DFT results

Task: estimate the GGA-PBEsol result for Zr2TiPdSi4 (Pm, monoclinic) ((010) plane strained biaxially by -1.2%).
Answer: volume 16 Å³ per atom

Task: estimate the GGA-PBE result for ScPb2TaO6 (Amm2, orthorhombic) ((001) plane strained biaxially by -2%).
Answer: volume 14 Å³ per atom

Q: What does GFN1-xTB (tight binding) give for rock-salt PbSe (Fm-3m, cubic) ((001) plane strained biaxially by +1.6%)?
A: The volume is 27 Å³ per atom.
In experiments on unstrained PbSe (Fm-3m), the volume is 28.67 Å³/atom (298 K, diffraction).

Q: What does GGA-PBEsol give for Al2NP (P3m1, trigonal) ((0001) plane strained biaxially by +1%)?
A: The volume is 15 Å³ per atom.

Q: What does PBE+D4 give for Li2AuP (P6_3/mmc, hexagonal)?
A: The volume is 15 Å³ per atom.

Q: What does LDA give for Ni2InSb (Pmn21)?
A: The volume is 16 Å³ per atom.

Q: What does GGA-PBEsol give for CdSeO3 (Pnma) (+1.6% biaxial strain in the (010) plane)?
A: The volume is 14 Å³ per atom.
Experimentally, unstrained CdSeO3 (Pnma) has a volume of 13.43 Å³/atom (298 K, diffraction).

Task: estimate the revPBE result for SiO2 (P6_222, hexagonal).
Answer: volume 14 Å³ per atom
When SiO2 (P6222) is measured, the volume is 13.23 Å³/atom (diffraction).

Q: What does GGA-PBEsol give for cubic K2SnCl6?
A: The volume is 27 Å³ per atom.
Experiment gives K2SnCl6 (Fm-3m) a volume of 27.45 Å³/atom (diffraction).

Task: estimate the LDA result for hcp Cu (P6_3/mmc, hexagonal).
Answer: volume 11 Å³ per atom
Measurements on Cu (Fm-3m) find a volume of 11.81 Å³/atom (diffraction).

Q: What does GGA-PBE give for cubic SrHfO3 (Pm-3m) (+1.6% uniaxial strain along [110])?
A: The volume is 14 Å³ per atom.

Task: estimate the PW91 result for HfPbO4 (P-4m2).
Answer: volume 13 Å³ per atom

Task: estimate the r²SCAN+rVV10 result for Ga2AlPAs2 (Pm).
Answer: volume 22 Å³ per atom

Task: estimate the GGA-PBEsol result for Pb2RuTaO6 (Pmm2, orthorhombic).
Answer: volume 13 Å³ per atom

Q: What does GGA-PBEsol give for paraelectric SrBi2Ta2O9 (I4/mmm, tetragonal) (pressurized to 4 GPa)?
A: The volume is 13 Å³ per atom.
In the lab, SrBi2Ta2O9 (I4/mmm) at ambient pressure shows a volume of 13.85 Å³/atom (diffraction).

Task: estimate the LDA result for 2H-SnS2.
Answer: volume 21 Å³ per atom

Q: What does SevenNet-l3i5 (machine-learned potential) give for CsSn2AsBr2 (P-6m2, hexagonal)?
A: The volume is 36 Å³ per atom.

Q: What does CHGNet 0.3.0 (machine-learned potential) give for wurtzite AlAs (P63mc)?
A: The volume is 24 Å³ per atom.
Measurements on AlAs (F-43m) find a volume of 22.67 Å³/atom (diffraction).

Task: estimate the RPBE result for Hf2Ta3C5 (R-3m) (+0.5% uniaxial strain along [1-100]).
Answer: volume 12 Å³ per atom

Task: estimate the WC result for Ni2In3 (P-3m1, trigonal).
Answer: volume 17 Å³ per atom
Experimentally, it has a volume of 17.65 Å³/atom (diffraction).

Task: estimate the GGA-PBEsol result for CoPt3GeSi3 (Pm, monoclinic).
Answer: volume 14 Å³ per atom

Q: What does PET-OMat-S+D3(BJ) (machine-learned potential) give for BiSbSTe2 (R3m, rhombohedral)?
A: The volume is 30 Å³ per atom.

Q: What does GGA-PBE give for NbTi3Ge4 (Pmmm)?
A: The volume is 17 Å³ per atom.

Task: estimate the PET-MAD-S 1.6 (machine-learned potential) result for LiNbO3-type ZnGeO3 ((0001) plane strained biaxially by +2%).
Answer: volume 10 Å³ per atom